GaAlN<sub>2</sub> in Pmn2<sub>1</sub>, (100) slab, 6.3 Å thick film / HSE06@PBE / calculated band gap 3.44 eV
Sc<sub>3</sub>In<sub>2</sub>GaN<sub>6</sub> in C2/m / PBE0 / calculated band gap 3.75 eV
wurtzite MgTe, (10-10) slab, 15.8 Å thick film / DFT-LDA / calculated band gap 2.40 eV; vs observed: bulk MgTe (β, wurtzite, P63mc): band gap = 3.49 eV (direct)
Al<sub>4</sub>GeO<sub>8</sub> in C2/m, (001) slab, 22.8 Å thick film / HSE06@PBE / calculated band gap 3.69 eV
Mg<sub>3</sub>ZnO<sub>4</sub> in C2/m, (010) slab, 4.5 Å thick film / HSE06@PBE / calculated band gap 2.33 eV
Ga2Al3As5 in Imm2, (100) surface, 8.1 Å film / PBE0@PBE (remark: doubtful: the k-points may have missed a band edge, or a crossing of bands) / calculated band gap 2.44 eV
FeNi<sub>2</sub>O<sub>4</sub> in Fd-3m / rSCAN (remark: doubtful) / calculated band gap 0.00 eV
TaNb3O10 in Cm / PBE0@PBE / calculated band gap 4.20 eV
LiCuS in P63/mmc, (11-20) surface, 7.8 Å film / B3LYP / calculated band gap 3.86 eV; vs observed: LiCuS (phase not stated): optical gap = 2.5 eV (forbidden direct transition assumed, sputtered film, optical transmission and reflection)
petříčekite (CuSe<sub>2</sub>), (100) slab, 7.5 Å thick film / r²SCAN+rVV10 / calculated band gap 0.00 eV; vs observed: bulk CuSe2 (phase not stated): band gap = 0 eV (a metal, no gap)
PbZnSSe in P6<sub>3</sub>mc, (10-10) slab, 10.2 Å thick film / HSE06@PBE / calculated band gap 1.88 eV
Ge<sub>3</sub>Si in P6<sub>3</sub>mc / GGA-PBE (remark: doubtful: the gap is so narrow that the bands may be crossed or inverted) / calculated band gap 0.11 eV
MgSn<sub>5</sub>O<sub>6</sub> in Pmm2, ultrathin sheet, 2L / HSE06@PBE / calculated band gap 1.51 eV
Sn<sub>2</sub>Te<sub>3</sub>Se in Cm / PBE+D3(BJ) / calculated band gap 0.00 eV
Pb2SnSe3 in P-3m1, (11-20) surface, 4.3 Å film / HSE / calculated band gap 1.87 eV; vs observed: Pb2SnSe3 (alloy, Fm-3m): band gap = 0.1 eV (film, doped, 2 K, infrared Landau-level magneto-spectroscopy)
NbSb<sub>2</sub> in C2/m / RPBE / calculated band gap 0.00 eV
W<sub>2</sub>MoSiGe<sub>5</sub> in C2, (001) slab, 20.2 Å thick film / RPBE / calculated band gap 0.00 eV
Sc<sub>3</sub>AlN<sub>4</sub> in Pm-3m / GGA-PBE / calculated band gap 0.40 eV
KMgSb in P6<sub>3</sub>mc, (10-10) slab, 4.2 Å thick film / PBE+D3(BJ) / calculated band gap 0.87 eV
H2CrO2 in Cmc21, sheet, 2 layers / HSEsol (remark: not the ground state) / calculated band gap 2.16 eV
marcasite FeTe2 in Pnnm, (010) surface, 18.8 Å film / GGA-PBE (remark: doubtful) / calculated band gap 0.00 eV; vs observed: bulk FeTe2 (Pnnm): band gap = 0.35 eV (electrical transport)
Y<sub>2</sub>O<sub>3</sub> in R-3c / HSE06@PBE / calculated band gap 6.16 eV; vs observed: Y2O3 (Ia-3): band gap = 5.6 eV (approximate value)
NaO in P-62m / PBEsol0 / calculated band gap 4.61 eV
InSe in R3m, sheet, 2 layers / optB88-vdW / calculated band gap 0.87 eV; vs observed: InSe (gamma, layered, R3m): optical gap = 1.9 eV (few layers, 2 layers, photoluminescence)